Crystal, Symmetry, experiment, Theory, Remark, net magnetic moment μ [Bohr magnetons per atom]
monoclinic YAc3Te6, No. 11, -, r²SCAN+rVV10, -, 0.00
monoclinic AcSnN, No. 12, -, r²SCAN+rVV10, -, 0.00
triclinic Sr2FeRuO6, No. 2, -, r²SCAN, -, 0.00
cubic Ba2DyBiO6, No. 225, -, r²SCAN, 4f moments left out, 0.00
hexagonal UNb2B6, No. 191, -, GGA-PBE, -, 0.00
orthorhombic ZrFeH4, No. 36, -, r²SCAN, -, 0.32
orthorhombic YCuS2, No. 19, -, HSE, -, 0.00
yavapaiite-type BaGe(PO4)2, -, -, GGA-PBE, -, 0.00
tetragonal ordered Cs0.5Na0.5Br, No. 123, -, r²SCAN+rVV10, -, 0.00
La2NI, P63/mmc, -, r²SCAN+rVV10, -, 0.00
tetragonal La2TaN3S, No. 129, -, GGA-PBE, -, 0.00
cubic Na3CoH6, No. 225, -, r²SCAN, -, 0.00
cubic Ba2NiReO6, No. 225, saturation moment per atom = 0.1 μB, r²SCAN+U, -, 0.30
tetragonal Ti6CuZn2, No. 139, -, r²SCAN, -, 0.00
monoclinic CsPdThCl7, No. 6, -, r²SCAN+rVV10, -, 0.00
monoclinic NaUWO6, No. 4, -, r²SCAN+U, -, 0.00
orthorhombic Na3Bi3V2O10, No. 38, -, r²SCAN+U, the magnetic order is undecided, 0.11
orthorhombic AcPtIn2, No. 63, -, r²SCAN, -, 0.00
wurtzite-stannite Cu2MnGeSe4, -, -, r²SCAN, -, 0.00
monoclinic SmZrF7, No. 4, -, GGA-PBE, 4f moments left out, 0.00
tetragonal TiV4SiSb2, No. 140, -, r²SCAN, -, 0.00
trigonal Bi2Sn2Se5, No. 164, -, r²SCAN+rVV10, -, 0.00
trigonal caesium chromate, No. 164, -, GGA-PBE, -, 0.00
rhombohedral Ca2Rh3Si, No. 166, -, r²SCAN, -, 0.00